DFT results

rev-vdW-DF2 predicts that C$_3$FN in P2$_1$/m, No. 11 (P = 3 GPa) has a volume of 12.4 Å³ per atom.

PBEsol predicts that Mo$_2$CrRuN$_4$ in P3m1, No. 156 (ordered, space group P3m1, 9% unlike pairs) has a volume of 9.4 Å³ per atom.

r2SCAN predicts that Ru3Al2Si in Cmmm has a volume of 12.9 Å³ per atom.

HSE06+D3 gives AsOFCl$_2$ in P2$_1$/c, No. 14 a volume of 24.3 Å³ per atom.

r²SCAN+D3(BJ) predicts that 3R-Ta$_2$CS$_2$ (+2% equibiaxial strain in (0001)) has a volume of 16.2 Å³ per atom.

MS-B86bl predicts that Al$_5$NAs$_2$Sb$_2$ in Cm, No. 8 (P = 0.5 GPa) has a volume of 23.3 Å³ per atom.

rev-vdW-DF2 predicts that RhTeBr in C2/m, No. 12 has a volume of 24.8 Å³ per atom.

LDA predicts that cinnabar-type HgSe in P3221 (at 1 GPa) has a volume of 23.7 Å³ per atom. When HgSe (F-43m) at ambient pressure is measured, the volume is 28.15 Å³/atom (diffraction).

r2SCAN gives VCrP$_8$ in C2, No. 5 (remark: doubtful: a missing or small moment may come from starting with too little spin, or none) a volume of 15.3 Å³ per atom.

PET-MAD-S 1.6 (machine-learned potential) gives BaCu$_2$S$_2$ in I4/mmm, No. 139 ([110] axis strained uniaxially by +1.5%) a volume of 19.1 Å³ per atom. Experimentally, unstrained BaCu2S2 (Pnma) has a volume of 19.51 Å³/atom (diffraction).

PBEsol gives Ni$_4$InSn$_2$Sb in I4/mmm, No. 139 a volume of 17.4 Å³ per atom.

PET-OMAD-S (machine-learned potential) gives YSc$_2$In$_2$N$_5$ in R3m, No. 160 ([0001] axis strained uniaxially by +1.5%) a volume of 12.4 Å³ per atom.

PBEsol predicts that Co$_4$Si in I4/m, No. 87 (FM) has a volume of 10.3 Å³ per atom.

PBEsol gives TiVO$_4$ in Cmmm, No. 65 a volume of 10.0 Å³ per atom.

PBEsol predicts that SnP$_2$ in Pa$\bar{3}$, No. 205 has a volume of 20.8 Å³ per atom.

mBEEF predicts that Sr2AuSn in Amm2 has a volume of 33.1 Å³ per atom.

MACE-MPA-0 (machine-learned potential) predicts that MnNi$_5$Ga$_2$ in I4/mmm, No. 139 (remark: not the ground state) has a volume of 11.9 Å³ per atom.

MEAM (force field) gives FeCo8 in I4/mmm a volume of 11.2 Å³ per atom.

PET-MAD-S 1.6 (machine-learned potential) gives Mo$_4$GaGeC$_2$ in P$\bar{6}$m2, No. 187 ([0001] axis strained uniaxially by -1.5%) a volume of 13.2 Å³ per atom.

rVV10 gives C4H2N2Te4 in P21/c (at 4.5 GPa) a volume of 16.2 Å³ per atom.

PET-OMat-S (machine-learned potential) predicts that Cd5Hg2Se7 in R3m has a volume of 30.2 Å³ per atom.

HSE06+D3(BJ) predicts that BaPbI in R-3m has a volume of 41.1 Å³ per atom.

PBEsol gives ordered In$_{0.375}$Ga$_{0.125}$Al$_{0.5}$Sb$_{0.125}$As$_{0.875}$ in Pm, No. 6 (+3.6% equibiaxial strain in (100)) a volume of 26.5 Å³ per atom.

rigid-ion Morse (force field) gives BaTiO$_3$ in P2$_1$/m, No. 11 a volume of 20.0 Å³ per atom. Measurements on BaTiO3 (R3m) find a volume of 12.84 Å³/atom (diffraction).